Calculated properties

At the PBE0 level, δ-Y₂S₃ (at the r²SCAN equilibrium geometry) shows a calculated least direct gap of 3.08 eV. Experiment gives it a band gap of 2.58 eV (monoclinic). According to revPBE+D3, rock-salt PbTe in Fm3̄m has a longitudinal speed of sound of 3.10 km/s, a transverse speed of sound of 1.81 km/s and a Debye temperature of 173 K. As measured, PbTe (Fm-3m) has a longitudinal speed of sound of 2900 m/s, or 2.9 km/s (NaCl type), a transverse speed of sound of 1600 m/s, or 1.6 km/s (NaCl type) and a Debye temperature of 176.9 K (from elastic constants, ultrasonic pulse echo). According to BEEF-vdW, C15 ZrCo2 in Fd-3m has a net magnetic moment of 0.38 μB per atom. At the r2SCAN+rVV10 level, Heusler AlHfNi₂ in Fm3̄m shows a net magnetic moment of 0.00 μB per atom. According to AM05, rock-salt HfN in Fm3̄m has an elastic constant C33 of 648 GPa, an elastic constant C44 of 121 GPa and an elastic constant C66 of 121 GPa. As measured, HfN (Fm-3m) has a C44 of 150 GPa (rock salt). According to B3LYP, sulvanite Cu3NbSe4 in P-43m has a lattice constant a of 5.874 Å. Experiment gives it a = 5.654 Å (powder). At the PBE0 level, TaKO₃ in Pm3̄m (remark: the highest polar mode's) shows a TO phonon at Γ of 529 cm⁻¹. According to r2SCAN0, Reuss's bound, as under hydrostatic pressure, MnBi₂Te₄ in R3̄m has a bulk modulus of 20 GPa. According to GGA-PBE, V₂GeC MAX phase has a lattice constant a of 3.003 Å and a lattice constant c of 12.213 Å. When it is measured, a = 3.003, c = 12.256 Å (powder XRD). According to BLYP, CrLiGe₂O₆ pyroxene has a volume of 11.6 Å³ per atom. Experiment gives it a volume of 10.79 Å³/atom (295 K, diffraction). According to r²SCAN, BiTeCl in P6₃mc has a calculated least direct gap of 1.69 eV. When it is measured, the band gap is 0.7 eV (polar hexagonal layered, optical spectroscopy). According to revPBE+D3, Pb₅Ge₃O₁₁ in P3 (remark: D3 may have made this false) has a lattice constant a of 10.371 Å and a lattice constant c of 10.806 Å. As measured, it has a = 10.19, c = 10.624 Å (ferroelectric, trigonal P3). According to revPBE+D3, Fe₂Ca₂O₅ in Pnma has a spin moment of Fe of 3.49 μB. As measured, it has an ordered moment of 4.5 μB (for Fe, 4.2 K). At the AM05 level, PtGd in Pnma shows a lattice constant a of 7.040 Å, a lattice constant b of 4.474 Å and a lattice constant c of 5.555 Å. Measurements on it find a = 7.088, b = 4.499, c = 5.591 Å (polycrystal, diffraction, on the paper's own axes). According to r2SCAN+D3, Al₂Fe₃Si₄ in Cmcm has a net magnetic moment of 0.00 μB per atom. At the B3LYP level, Al₃Pd₂Sm in P6/mmm shows a lattice constant a of 5.487 Å and a lattice constant c of 4.227 Å. When it is measured, a = 5.413, c = 4.2 Å (diffraction). At the vdW-DF2 level, B2 CsI shows an elastic constant C33 of 23.9 GPa, an elastic constant C44 of 6.0 GPa and an elastic constant C66 of 6.0 GPa. In the lab, it shows a C44 of 6.29 GPa (CsCl type, single crystal, 298 K, adiabatic). According to CAM-B3LYP, CsLaP4O12 in P21 (on the r2SCAN structure) has a calculated band gap of 10.18 eV. According to AFQMC, B1 NaI (structure from r2SCAN with the rVV10 vdW correction) has a cohesive energy of 2.78 eV per atom. When it is measured, the cohesive energy is 2.602 eV per atom. At the LDA level, ω-WB₂ shows a volume of 8.9 Å³ per atom. Measurements on it find a volume of 8.91 Å³/atom (diffraction). At the LDA, Reuss's bound, as under hydrostatic pressure level, R-phase FeBiO₃ shows a bulk modulus of 116 GPa. Experimentally, FeBiO3 (R3c) has a bulk modulus of 100 GPa (powder, synchrotron XRD in a diamond anvil cell at room temperature). According to r2SCAN+U+rVV10, CdI2-type TiCl₂ (remark: it relaxed far from the starting structure) has a lattice constant a of 3.705 Å and a lattice constant c of 5.792 Å. When it is measured, a = 3.561, c = 5.875 Å. At the vdW-DF3-opt2 level, tephroite (Mn₂SiO₄) shows a bulk modulus of 123 GPa. As measured, it has a bulk modulus of 129.8 GPa (single crystal, 295 K, Brillouin spectroscopy). At the GGA-PBE level, SrAuSi3 in I4mm shows a volume of 19.8 Å³ per atom.